Crystal; Space group; System; Method; Remark; Result; measured
hexagonal WC; P-6m2; -2.4% uniaxial strain along [0001]; PBEsol; -; "phonon-induced electrical resistivity parallel to the basal plane at 300 K 8.696 μΩ·cm; c-axis ρe-ph at 300 K 13.09 μΩ·cm; electron-phonon coupling constant λ 0.154; conduction-electron mean free path at 300 K 24.71 nm"; unstrained WC (P-6m2): resistivity = 19 μΩ cm, resistivity = 19.2 μΩ cm (printed as conductivity)
KTiS2; No. 164; -; RPBE; -; average volume per atom 22 Å³/atom; -
zinc-blende GaP; F-43m; +2.4% biaxial strain in the (001) plane; PBEsol; -; average electron effective mass 0.31 m_0; unstrained GaP (F-43m): electron mass = 0.35 m_e (298 K)
MgCN2; R-3m; -; PET-OMAD-S (machine-learned potential); without LO-TO splitting; maximum zone-center phonon frequency (no LO-TO splitting) 2124 cm^-1; -
ε-zirconium dihydride; No. 139; at 4 GPa; PBE; -; average volume per atom 9 Å³/atom; ZrH2 (I4/mmm) at ambient pressure: volume = 9.13 Å³/atom (diffraction)
cubic calcium fluoride; -; -; PBEsol; -; "G_Hill 42.11 GPa; Hill-averaged Young's modulus 108.9 GPa; second-order elastic constant C11 166.5 GPa; second-order elastic constant C12 48.26 GPa; second-order elastic constant C44 33.47 GPa; Poisson's ratio (Voigt–Reuss–Hill average) 0.293"; shear modulus = 42.74 GPa (fluorite, 298 K, Hill average of single-crystal constants, pulse ultrasonic), Young's modulus = 98.6 GPa (polycrystal, hot-pressed), C11 = 170.96 GPa (fluorite, single crystal, 77 K, ultrasonic), C12 = 47 GPa (single crystal, 298 K), C44 = 34.09 GPa (single crystal, 273.1 K), Poisson's ratio = 0.283 (fluorite, 298 K, Hill average of single-crystal constants, pulse ultrasonic)
gamma-molybdenum monocarbide; -; -; PBE; -; average volume per atom 10 Å³/atom; -
Al2PAs; R-3m; -; r2SCAN; -; average volume per atom 17 Å³/atom; -
KInTe2; No. 140; -; PBE0@PBE; -; theoretical energy gap 2.3 eV; -
lithium cyanamide (Li2CN2); No. 139; -; WC; -; lowest Γ-point phonon frequency excluding acoustic modes (imaginary reported as negative) 286.4 cm^-1; -
Heusler ScNi2Sn; -; -; PBEsol; -; average volume per atom 15 Å³/atom; volume = 15.10 Å³/atom (diffraction)
half-Heusler ScPdSb; F-43m; -; GW (G0W0@PBEsol); -; theoretical energy gap 0.4 eV; band gap = 0.23 eV